| Formula | Space group | System | Method | Remark | Result | experiment |
|---|---|---|---|---|---|---|
| Sc | Fm-3m | - | SCAN | - | cell volume per atom 25 Å³ per atom | volume 23.41 Å³/atom (diffraction) |
| CdInAlO4 | R3m | - | PBEsol | - | CBM effective mass 0.22 m₀ | - |
| orthorhombic K2PdAs2 | Cmcm | - | PBE | - | ρ_calc 3.792 g/cc; mean NN distance 2.847 Å; a-axis length 6.588 Å; lattice parameter b 14.59 Å; c-axis lattice parameter 6.098 Å; first-shell ⟨d⟩ at the K site 3.703 Å | a = 6.536, b = 14.121, c = 6.025 Å (on the paper's own axes) |
| orthorhombic ordered Sr0.5Ca0.5TiO3 | Cmcm | - | PBE | doubtful | directional harmonic mean hole mass ⟨1/m_h*⟩⁻¹ 1.657 m₀ | - |
| B4Sb3P | P-43m | - | r2SCAN | - | computed band gap E_g 0.9 eV | - |
| cubic BP | F-43m | same cell size and shape as BAs | GW (G0W0@PBE) | - | computed direct band gap 4.098 eV | BP (F-43m): smallest direct gap 4.25 eV (film, photo- and electroreflectance) |
| tetragonal Sr2SnNbO6 | P4/mmm | - | optB88-vdW | - | density of states N(E) averaged over approximately E_F ± 0.2 eV 0.265 states/eV per atom | - |
| tetragonal Li3PS4 | I-42m | (110) in-plane biaxial strain of +1.5% | PBE+D3(BJ) | doubtful | CBM effective mass 1.10 m₀ | - |
| CdMnS2 | P3m1 | - | r²SCAN+rVV10 | not the ground state | maximum atom-resolved spin moment 4.438 Bohr magnetons | - |
| ScMg2Se3F | P-6m2 | +1.5% biaxial strain in the (0001) plane | rSCAN | - | cell volume per atom 19 Å³ per atom | - |
| InAlO3 | R3c | - | WC | - | CBM effective mass 0.27 m₀ | - |
| HfZrO4 | P-4m2 | +1.6% biaxial strain in the (110) plane | PBE0@PBE | - | computed band gap E_g 7.0 eV | - |
| hexagonal GaSc5N6 | P-6m2 | uniaxial ε_[0001] = +3%, ε_⊥ = 0 | PET-OMat-S (machine-learned potential) | - | strain energy 9.704 meV/atom; applied uniaxial stress (σ > 0 for tension) 7.372 GPa | - |
| tetragonal Ba2TaRuO6 | P4/mmm | -3% uniaxial deformation along [100] | MACE-MPA-0 (machine-learned potential) | - | strain energy 8.472 meV/atom; applied uniaxial stress (σ > 0 for tension) -6.692 GPa | - |
| trigonal K2GeF6 | - | -0.75% uniaxial deformation along [0001] | HSE06@PBE | - | computed direct band gap 8.476 eV | - |
| rhombohedral PdPtNi2 | R-3m | - | WC | - | density of states N(E) averaged over approximately E_F ± 0.2 eV 1.567 states/eV per atom; Fermi velocity averaged over the Fermi surface 2.847 10⁵ m/s; spin polarization near the Fermi level -72.51 %; maximum atom-resolved spin moment 0.817 Bohr magnetons | - |
| Pt4GeSi3 | R3m | - | PBE | - | formation energy -0.5 eV per atom | - |
| B2 AlNi | Pm-3m | - | EAM (force field) | - | cell volume per atom 13 Å³ per atom | volume 11.96 Å³/atom (diffraction) |
| RuNiAl2 | P4/mmm | - | SevenNet-0 (machine-learned potential) | - | cell volume per atom 13 Å³ per atom | - |
| La2PtTiS6 | Fm-3m | - | PBEsol | - | cell volume per atom 21 Å³ per atom | - |
| monoclinic ordered Ta0.5Nb0.5N | C2 | - | PBE | - | directional harmonic mean hole mass ⟨1/m_h*⟩⁻¹ 0.227 m₀ | - |
| Hf2CN | C2 | - | SCAN | - | cell volume per atom 12 Å³ per atom | - |
| trigonal ordered W0.375Mo0.625N | P3m1 | - | PET-OMat-S (machine-learned potential) | - | elastic stiffness coefficient c44 211.9 GPa; isotropic Poisson ratio (VRH) 0.260; polycrystalline longitudinal sound velocity 7.386 km/s; transverse elastic wave velocity in the polycrystal 4.208 km/s; elastic Debye temperature θ_D 642.6 K | - |
| rhombohedral LiMgZnMn3O8 | R3m | - | PBEsol | - | a-axis length 5.717 Å; c-axis lattice parameter 14.49 Å; ρ_calc 4.729 g/cc; mean NN distance 1.915 Å; minimum distance from Mg to its nearest neighbors 2.027 Å; longest Mg–neighbour distance in the first coordination sphere 2.036 Å | - |